Crystal & Symmetry & Theory & Cell volume per atom [Å^3/atom] & observed \\
\hline
GeTe & P63/mmc & rev-vdW-DF2 & 28.6 & GeTe (Fm-3m): volume = 27.16 Å³/atom (diffraction) \\